When a (1 1 0) slab of WFe₄B₂P (I4/mcm) is calculated with DFT (r2SCAN), the surface energy is 2.28 J/m².
When NbSe₃ (P2₁/m) (no spin) is calculated with r²SCAN+rVV10, the E_form is -0.77 eV/atom.
When CrRuO₄ (C2/m) is calculated with r²SCAN+U, the compression modulus is 240 GPa.
When VMn6C3 (P63mc) is calculated with DFT (r2SCAN), the E_form is -0.04 eV/atom.
We ran DFT (r2SCAN) on VRu₂B (Cmcm) and found that its volume is 11.4 Å³/atom.
When BiSi₂O₄ (P1̄) is calculated with r²SCAN+rVV10, the E_form is -2.57 eV/atom.
We ran DFT (PBEsol) on Ta₆Co₆Si (R3̄m) and found that its magnetic moment is 0.00 Bohr magnetons per atom.
When YMoAlC (P1̄) is calculated with DFT (r2SCAN), the computed Eg is 0.00 eV.
When WS4 (P21) is calculated with r²SCAN+rVV10, the ρ_calc is 4.68 g/cm³, the energy relative to competing phases is 30 meV/atom and the cohesive energy is 4.66 eV/atom.
We ran DFT (r2SCAN) on Ir₂B (P2₁/m) and found that its magnetic moment is 0.00 Bohr magnetons per atom.
When Se4Br2 (C2) is calculated with diffusion Monte Carlo on cohesion (with LDA's fixed nodes), the DMC cohesive energy is 2.11 eV/atom.
We ran r²SCAN+rVV10 on Bi2IrSe5 (C2/m) and found that its ρ_calc is 8.16 g/cm³, its energy relative to competing phases is 82 meV/atom and its cohesive energy is 3.62 eV/atom.
We ran DFT (r2SCAN) on a (5 0 1̄) slab of CrV₂O₇ (C2/c) and found that its surface energy is 0.59 J/m².
When Sb₂O₃ (Fd3̄m) is calculated with diffusion Monte Carlo on cohesion (with LDA's fixed nodes, against r²SCAN), the ΔE_coh (DMC − DFT) is 0.01 eV/atom.
When rhombohedral ScF₃ (R3̄c) is calculated with r²SCAN+U+rVV10, the magnetic moment is 0.00 Bohr magnetons per atom.
We ran DFT (r2SCAN) on NiPd2Se (Cmcm) and found that its magnetic moment is 0.00 Bohr magnetons per atom.
We ran DFT (r2SCAN) on Ta₂Co₃Ni (R3̄m) and found that its magnetic moment is 0.88 Bohr magnetons per atom.
When GeSi2Se6 (C2/c) is calculated with r²SCAN+rVV10, the ρ_calc is 4.16 g/cm³, the energy relative to competing phases is 1 meV/atom and the cohesive energy is 3.76 eV/atom.
We ran r²SCAN+U on MnFe₂O₄ (P4₁22) and found that its maximum atomic magnetic moment μ_max is 4.12 μB, its magnetization is 0.76 T and its magnetic energy difference ΔE = E_other − EFM (lowest-energy other order) is -269 meV per magnetic atom. As measured, MnFe2O4 (spinel, Fd-3m) has an ordered moment of 4.6 μB (for Mn, 4.2 K, tetrahedral A site, neutron diffraction) and a saturation magnetisation of 0.503 T (293 K).
We ran DFT (r2SCAN) on NaNb6Se8 (P-3) and found that its compression modulus is 84 GPa.
We ran DFT (r2SCAN) on SiO₂ (C2/m) and found that its shear modulus G is 83 GPa and its Young's modulus of elasticity is 212 GPa. As measured, SiO2 (amorphous) has a Young's modulus of 73.1 GPa (293 K). As measured, SiO2 (amorphous, vitreous) has a shear modulus of 31 GPa (298 K).
When AgBI₄ (Cmcm) is calculated with DFT (r2SCAN), the volume is 34.3 Å³/atom.
When AlPO4 (Cmcm) is calculated with DFT (r2SCAN), the electronic contribution to the dielectric constant from r2SCAN is 2.68. As measured, AlPO4 (P3221) has an electronic permittivity of 2.32 (in the basal plane, optical value quoted from Weber's handbook).
When MnCo₂Ga₄ (P4/mmm) is calculated with DFT (r2SCAN), the volume is 13.7 Å³/atom.